| Formula | Symmetry | System | Functional | Remark | Result | observed |
|---|---|---|---|---|---|---|
| TiPt2Se3Te3 | #156 | neutral Ti_Te defect (site 3 of 3), 36-atom supercell, elemental reference states | r2SCAN+D3(BJ)-ATM | doubtful: it includes the strain energy of another functional's geometry | formation energy 0.04 eV | - |
| 3R-silver aluminium oxide | - | - | TASK | - | calculated widest gap near the Fermi level 2.343 eV; calculated gap between filled and empty levels 2.343 eV | optical gap = 3.6 eV (powder, diffuse reflectance) |
| ordered Ga0.75Al0.25P0.5Sb0.5(11-20) slab | #156 | thickness t = 8.2 Å | HSE06 | - | ionization energy 5.39 eV | - |
| Sr2Pt5Ag5 | #47 | Al_Pt defect (next to 5 Ag and 3 Pt), 1-in-10 replacement | r2SCAN+rVV10 | doubtful: it includes the strain energy of another functional's geometry | substitution energy -0.71 eV | - |
| Hf3AuN | #166 | C_N defect, 1-in-7 replacement | N12 | - | density of states within about 0.4 eV of the Fermi level 0.524 states/eV per atom | - |
| NaO2Cl(100) slab | #15 | thickness t = 11.6 Å | TASK | - | ionization energy 5.25 eV | - |
| La6Ni6Au6Sn11Sb | #35 | - | r2SCAN | - | density of states within about 0.4 eV of the Fermi level 0.392 states/eV per atom | - |
| Cd7S2Te5 | #160 | - | HISS | - | calculated widest gap near the Fermi level 1.279 eV; calculated gap between filled and empty levels 1.279 eV | - |
| CoNi3Cu2 | - | (0001)-oriented film, thickness ≈ 12 Å, Pd substituted for the outermost Ni | PBEsol+DMFT | - | largest lasting moment of a d shell in the paramagnet 1.658 μB; largest instantaneous moment of a d shell 1.843 μB | - |
| Ag9Cu(101) slab | #83 | thickness t = 6.8 Å | PBEsol | - | work function 4.30 eV | - |
| V2AlN(11-20) slab | #166 | thickness t = 8.6 Å | PBEsol | - | surface energy 2.41 J/m2 | - |
| Ruddlesden-Popper distrontium titanate(100) slab | #139 | thickness t = 3.9 Å | r2SCAN | - | surface energy 0.95 J/m2 | - |